DFT results

## monoclinic OsO4 [C2/c, no. 15], pressurized to 1.5 GPa
rev-vdW-DF2 results
atomic volume: 14.5 Å³/atom
experimental value: OsO4 (C2) at ambient pressure: volume = 16.43 Å³/atom (diffraction)